Lattice thermal conductivity at 300 K, by material and method

2H-MoSe2
- expt.: 35 W/(m K) (thermal conductivity, in the basal plane, 295 K, time-domain thermoreflectance)
- expt.: 30 W/(m K) (thermal conductivity, in the basal plane, 295 K, frequency-domain magneto-optical Kerr effect)
- expt.: 2.5 W/(m K) (thermal conductivity, along c, 295 K, time-domain thermoreflectance)
- calculated, Boltzmann equation in r2SCAN+rVV10: 33.3 W/(m K)
- calculated, r2SCAN+rVV10: 33 W/(m K)
- calculated, Boltzmann equation in r2SCAN+D4: 34.86 W/(m K)

PrPO4 (P21/c)
- expt.: 3.4 W/(m K) (thermal conductivity, polycrystal, 323 K)
- calculated, DFT-r2SCAN: 3.8 W/(m K)

bcc Cr
- expt.: 93.7 W/(m K) (thermal conductivity, bcc, 298 K)
- expt.: 94 W/(m K) (thermal conductivity)
- expt.: 91 W/(m K) (thermal conductivity, 298 K)
- expt.: 90 W/(m K) (thermal conductivity, bcc, 293 K)
- calculated, DFT-r2SCAN: 290 W/(m K)

chalcopyrite CuInSe2
- expt.: 3.7 W/(m K) (thermal conductivity, chalcopyrite, 300 K)
- expt.: 0.09 W/(cm K), or 9 W/(m K) (thermal conductivity, chalcopyrite)
- expt.: 4.6 W/(m K) (thermal conductivity, 300 K)
- calculated, PET-OMAD-S (machine-learned potential): 5.642 W/(m K)
- calculated, PET-OMat-S (machine-learned potential): 5.511 W/(m K)
- calculated, PET-MAD-S 1.6+D3(BJ) (machine-learned potential): 5.633 W/(m K)
- calculated, DFT-PBEsol: 7.578 W/(m K)
- calculated, DFT-r2SCAN: 7.422 W/(m K)

3C-SiC (F-43m)
- expt.: 4.9 W/(cm K), or 490 W/(m K) (thermal conductivity, β)
- expt.: 5 W/(cm K), or 500 W/(m K) (thermal conductivity, β (cubic, 3C))
- expt.: 340 W/(m K) (thermal conductivity, 290 K, handbook value)
- calculated, DFT-r2SCAN: 487 W/(m K)
- calculated, PET-OMAD-S (machine-learned potential): 490.4 W/(m K)
- calculated, Boltzmann equation in the hybrid HSE06: 517.8 W/(m K)
- calculated, DFT-PBEsol: 466.9 W/(m K)
- calculated, Boltzmann equation in r2SCAN+rVV10: 501 W/(m K)

chlorosodalite (Na4Al3Si3O12Cl)
- expt.: 2.51 W/(m K) (thermal conductivity, sodalite, 298 K)
- calculated, Boltzmann equation in r2SCAN: 4.64 W/(m K)
- calculated, DFT-r2SCAN: 4.5 W/(m K)

cubic spinel ZnGa2O4
- expt.: 22.1 W/(m K) (thermal conductivity, single crystal, 295 K, laser flash diffusivity)
- expt.: 19.46 W/(m K) (thermal conductivity, polycrystal, 295 K)
- expt.: 22.9 W/(m K) (thermal conductivity, single crystal, 295 K, 2-omega method)
- expt.: 22.13 W/(m K) (thermal conductivity, spinel, single crystal, 298 K)
- calculated, DFT-r2SCAN: 25.39 W/(m K)
- calculated, DFT-PBEsol: 22.68 W/(m K)
- calculated, Boltzmann equation in the hybrid HSE06: 23.32 W/(m K)
- calculated, Boltzmann equation in PET-MAD, on a structure that the potential relaxed and DFT didn't, by the Boltzmann equation in a learned potential: 20.84 W/(m K)
- calculated, Boltzmann equation in r2SCAN: 23.68 W/(m K)

RuGa2 (Fddd)
- expt.: 7 W/(m K) (thermal conductivity, polycrystal, 95% dense, 295 K, laser flash)
- calculated, DFT-r2SCAN: 7.6 W/(m K)
- calculated, PET-OMAD-S (machine-learned potential): 6.358 W/(m K)
- calculated, Boltzmann equation in the hybrid HSE06, by the Boltzmann equation in HSE06: 7.87 W/(m K)
- calculated, Boltzmann equation in r2SCAN: 7.5 W/(m K)
- calculated, DFT-PBEsol: 7.98 W/(m K)

Ni (Fm-3m)
- expt.: 0.9 W/(cm K), or 90 W/(m K) (thermal conductivity, fcc, 298 K)
- expt.: 90.9 W/(m K) (thermal conductivity, 300 K)
- expt.: 90.7 W/(m K) (thermal conductivity, 300 K)
- calculated, DFT-r2SCAN: 40 W/(m K)

RuGa3 (P42/mnm)
- expt.: 7 W/(m K) (thermal conductivity, 300 K, less the electrons' part, lattice part)
- calculated, DFT-PBEsol: 5.847 W/(m K)
- calculated, PET-OMAD-S (machine-learned potential): 4.844 W/(m K)
- calculated, Boltzmann equation in the hybrid HSE06: 6.6 W/(m K)
- calculated, DFT-r2SCAN: 5.9 W/(m K)

famatinite (Cu3SbS4)
- expt.: 2.7 W/(m K) (thermal conductivity, 300 K)
- calculated, PET-OMAD-S (machine-learned potential): 6.066 W/(m K)
- calculated, DFT-r2SCAN: 6.415 W/(m K)
- calculated, DFT-PBEsol: 7.279 W/(m K)

rock-salt TiC (Fm-3m)
- expt.: 25 W/(m K) (thermal conductivity, ceramic, 298 K)
- expt.: 21 W/(m K) (thermal conductivity, ceramic, 298 K)
- expt.: 0.29 W/(cm K), or 29 W/(m K) (thermal conductivity, 293 K)
- calculated, DFT-r2SCAN: 72 W/(m K)